- cubic NaSb (sodium antimonide) (space group Fm-3m): r2SCAN meta-GGA heat of formation 0.20 eV atom⁻¹; vs measured: NaSb (P21/c): formation enthalpy = -66.2 kJ/mol, or -0.343 eV/atom
- trigonal Hg2PbSSe2 (space group P-3m1): DFT (PBE) calculated density 8.829 g/cm³, average nearest-neighbour interatomic distance 2.893 Å, lattice constant a 4.149 Å, unit cell dimension c 10.07 Å, average Hg-site bond length (6 nearest neighbors) 2.873 Å
- orthorhombic PdPtGe2 (palladium platinum germanide) (space group Pmc21): DFT (PBEsol) cell volume per atom 16.0 A^3/atom
- hcp Ni (space group P63/mmc): DFT-LDA cell volume per atom 10.1 A^3/atom; vs measured: Ni (Fm-3m): volume = 10.94 Å³/atom (293 K, diffraction)
- cubic ordered Cd0.75Hg0.25Se (space group P-43m): HSE06@PBE theoretical band gap 0.97 eV
- tetragonal N11Si6Y3 (space group P4bm): DFT (PBEsol) cell volume per atom 11.8 A^3/atom
- 3R-MoSe2 (space group R3m), +1% biaxial strain in the (0001) plane, other dimensions held: GFN1-xTB (tight binding) (remark: doubtful: it relaxed to a cell whose proportions differ from the given one's by over 8%) energy relative to the unstrained structure 1.996 meV/atom, average in-plane normal stress (+ tensile, − compressive) 1.547 GPa
- SnGe5Si2 (space group P3m1), P3m1 order with 30% unlike pairs: PET-MAD-S 1.6 (machine-learned potential) cell volume per atom 23.6 A^3/atom